PBEsol gives zinc-blende cadmium sulfide (F-43m) a calculated band gap of 1.0 eV. Measurements on it find a band gap of 2.42 eV (sphalerite, 298 K).
LDA predicts that ε-titanium hydride (+1.12% shear strain between [001] and [110]) has a density of states within about 0.2 eV of the Fermi level of 0.399 states/eV per atom, a mean Fermi velocity of 2.381 10⁵ m/s, a Drude plasma energy (mean over directions) of 3.144 eV, a resistivity times mean free path, ρλ (mean over directions) of 14.68 10⁻¹⁶ Ω m², an energy relative to the unstrained cell of 0.027 meV/atom and a shear stress of 0.216 GPa.
PBEsol predicts that CSi5 (I-4m2) has a volume of 16 Å³/atom.
PBEsol predicts that AlB2-type HfB2 (P6/mmm) (-2.4% uniaxial strain along [0001], other dimensions held) has a density of states within about 0.2 eV of the Fermi level of 0.103 states/eV per atom, a Drude plasma energy (mean over directions) of 4.682 eV, a Drude plasma energy (in the basal plane) of 4.805 eV, a Drude plasma energy (along c) of 4.426 eV, a resistivity times mean free path, ρλ (mean over directions) of 22.12 10⁻¹⁶ Ω m² and a resistivity times mean free path, ρλ (in the basal plane) of 20.78 10⁻¹⁶ Ω m².
PET-OMAD-S (machine-learned potential) predicts that AlWCAs (P3m1) has an elastic constant C44 of 29.28 GPa, a Poisson's ratio (Hill average) of 0.421, a longitudinal speed of sound in a polycrystal of 4.817 km/s, a transverse speed of sound in a polycrystal of 1.776 km/s and an elastic Debye temperature of 237.9 K.
PBE+D4 predicts that zinc-blende BP (F-43m) (at 4 GPa) has a hole mass (harmonic mean over directions) of 0.284 m_e.
optB86b-vdW gives zinc-blende aluminum phosphide (at 3 GPa) a volume of 20 Å³/atom.
r2SCAN predicts that BAl2As2Sb (I-4m2) has a volume of 22 Å³/atom.
PBEsol gives O3-NaRhO2 (R-3m) (-3% biaxial strain in the (0001) plane) a lattice constant a of 3.028 Å, a lattice constant c of 15.68 Å, a density of 6.316 g/cm³, a mean distance to the nearest neighbour of 2.117 Å, a shortest distance from O to its first shell of neighbours of 2.043 Å and a longest distance from O to its first shell of neighbours of 2.043 Å. Measurements on unstrained NaRhO2 (R-3m) find a = 3.097, c = 15.527 Å (diffraction).
r2SCAN predicts that RuRh3 (Pm-3m) has a calculated band gap of 0.0 eV.
WC gives high-pressure rhombohedral KO3Cl a calculated smallest direct gap of 4.507 eV. As measured, KO3Cl (P21/m) has a band gap of 8.0 eV (reflection and photoemission yield spectra).
PBEsol gives copper (+2.25% biaxial strain in the (001) plane, other dimensions held) a mean distance to the nearest neighbour of 2.548 Å, a shortest distance from Cu to its first shell of neighbours of 2.548 Å and a longest distance from Cu to its first shell of neighbours of 2.576 Å.
PBEsol predicts that delafossite CuInO2 (R-3m) (remark: without LO-TO splitting) has a highest zone-center phonon frequency of 656 cm-1. Experimentally, it has a highest zone-centre phonon of 678 cm⁻¹ (3-layer polytype, powder, Raman).
PET-OMAD-S (machine-learned potential) predicts that M-yttrium niobate has a shear modulus (Hill average) of 64.59 GPa, a Young's modulus (Hill average) of 169.4 GPa, a highest zone-centre vibration of the computed cell of 787.1 cm⁻¹, a Poisson's ratio (Hill average) of 0.312, a longitudinal speed of sound in a polycrystal of 6.476 km/s and a transverse speed of sound in a polycrystal of 3.388 km/s.
PBEsol predicts that RbO3F (R3m) has a volume of 19 Å³/atom.
rev-vdW-DF2 gives cubic perovskite potassium tantalate (+1.5% biaxial strain in the (001) plane, other dimensions held) a calculated band gap of 2.0 eV. Measurements on KTaO3 (Pm-3m) find a band gap of 3.6 eV (n-type).